{"formula": "BaAcFeO4", "sg": "I4mm, tetragonal", "xc": "r2SCAN+U", "mean Bader effective charge QB of Ba [e]": 1.52, "mean Bader effective charge QB of Fe [e]": 1.85, "mean Bader effective charge QB of Ac [e]": 2.24, "mean Bader effective charge QB of O [e]": -1.40}
{"formula": "Sc2AuC", "sg": "P63/mmc, hexagonal", "xc": "r2SCAN", "second-order elastic constant C11 [GPa]": 184, "second-order elastic constant C12 [GPa]": 72.9, "second-order elastic constant C13 [GPa]": 88.7, "second-order elastic constant C33 [GPa]": 144, "second-order elastic constant C44 [GPa]": 43.4}
{"formula": "SrSc2Zn9", "sg": "R-3m, rhombohedral", "xc": "r2SCAN", "average volume of strontium atoms by Bader partitioning [Å^3]": 17.9, "average volume of scandium atoms by Bader partitioning [Å^3]": 12.8, "average volume of zinc atoms by Bader partitioning [Å^3]": 18.2}
{"formula": "chalcopyrite CdSiAs2", "sg": "I-42d", "experiment": "band gap 1.6 eV, band gap 1.6 eV (chalcopyrite, 298 K)", "xc": "HSE06", "computed lowest direct bandgap [eV]": 1.43, "computed Eg^SOC [eV]": 1.39}
{"formula": "Ag4InSb", "sg": "F-43m, cubic", "xc": "r2SCAN", "real part of the dielectric function at 633 nm": -6.1, "imaginary part of the relative permittivity at 633 nm": 22}
{"formula": "AgGeF5", "sg": "C2/c, monoclinic", "xc": "r2SCAN", "hole effective mass at 18° from the c* axis [m_0]": 32, "hole effective mass at 18 degrees from the crystallographic a direction [m_0]": 47}
{"formula": "Rb2TlUCl8", "sg": "P2/m, monoclinic", "xc": "r2SCAN+U", "U 5f electron count per atom (filled states)": 2.6, "occupied U 5f band centre relative to the VBM [eV]": -2.67, "Cl 3p electron count per atom (filled states)": 5.4, "occupied Cl 3p band centre relative to the VBM [eV]": -2.75}
{"formula": "Fe2Ni7Zn2", "sg": "P-1", "xc": "r2SCAN", "average volume per atom [A^3/atom]": 11.2}
{"formula": "YRh2Au", "sg": "P4/mmm, tetragonal", "xc": "r2SCAN", "magnetic polarization J [T]": 0.14, "spin polarization at the Fermi level [%]": -34}
{"formula": "NASICON-type sodium zirconium arsenate", "xc": "r2SCAN", "Zr NQCC (absolute value) [MHz]": 3.99, "highest zero-field quadrupole resonance frequency of the Zr nuclei [MHz]": 1.20, "Vzz at the As nucleus [×10²¹ V/m²]": 1.88, "EFG asymmetry (As)": 0.11, "As NQCC (absolute value) [MHz]": 14.1, "highest zero-field quadrupole resonance frequency of the As nuclei [MHz]": 7.07}
{"formula": "KPbAlCl6", "sg": "P312, trigonal", "xc": "r2SCAN shifted to the HSE06 gap + spin-orbit coupling", "n(E ⊥ c) at 589 nm": 1.86, "index of refraction along c at a wavelength of 589 nm": 1.77}
{"formula": "Rb3Y3PuS8", "sg": "R-3m, rhombohedral", "xc": "r2SCAN+rVV10", "Pu atomic magnetic moment μ(Pu) [Bohr magnetons]": 4.00}